Calculated properties

[mBJ] rhombohedral Cd2TiGeO6 (R3, #146): calculated minimum direct band gap = 3.918 eV
[PBEsol] ZrVSe2Te2, atomically thin sheet, in-plane εxx = εyy = +2.4%: calculated bandgap energy = 0.00 eV
[PBEsol] rhombohedral Bi2FeAlO6 (R3, #146), (0001)-plane biaxial strain: +2% (remark: not the ground state; doubtful: two programs disagree under PBEsol): me* = 4.66 mₑ
[PBE+D3(BJ)] GaAl5P6 (Cm) (remark: doubtful: it includes the strain energy of another functional's geometry): enthalpy of formation = -0.57 eV/atom
[GFN1-xTB (tight binding)] rhombohedral ordered Sn0.1Si0.4Ge0.5 (R3m, #160), (0001)-plane biaxial strain: -1.5%: average DOS within approximately ±0.2 eV of the Fermi level = 0.074 states/eV per atom, strain energy = 5.054 meV/atom, average in-plane normal stress (+ tensile, − compressive) = -2.125 GPa
[r2SCAN] tetragonal AgFeNbO4 (P4_122, #91): maximum local spin moment = 3.620 μ_B
[GW (G0W0@PBE)] rhombohedral AlBN2 (R3m, #160): calculated bandgap energy = 4.62 eV
[SevenNet-0 (machine-learned potential)] rhombohedral YCoO3 (R3c, #161): average volume per atom = 11.3 A^3/atom
[PET-OMAD-S (machine-learned potential)] w-BN (P6_3mc, #186), (0001)-plane biaxial strain: +1.5% (remark: without LO-TO splitting): maximum zone-center phonon frequency (no LO-TO splitting) = 1099 1/cm; vs experimental value: unstrained BN (hexagonal, AA' stacking, P63/mmc): highest zone-centre phonon = 1367 cm⁻¹ (infrared spectroscopy)
[AIREBO (force field)] rhombohedral graphite (C), relaxed from C2/m (remark: doubtful: it includes the strain energy of another functional's geometry): energy relative to the R-3m phase = 0.02 meV/atom
[LDA] monoclinic Ga5AlAs6 (Cm, #8): mh* (harmonic average over directions) = 0.062 mₑ
[PBE] orthorhombic FePtPdNi (Pmmm, #47), (010) plane strained biaxially by +2.4%, remaining dimensions unchanged (remark: doubtful): strain energy = 18.61 meV/atom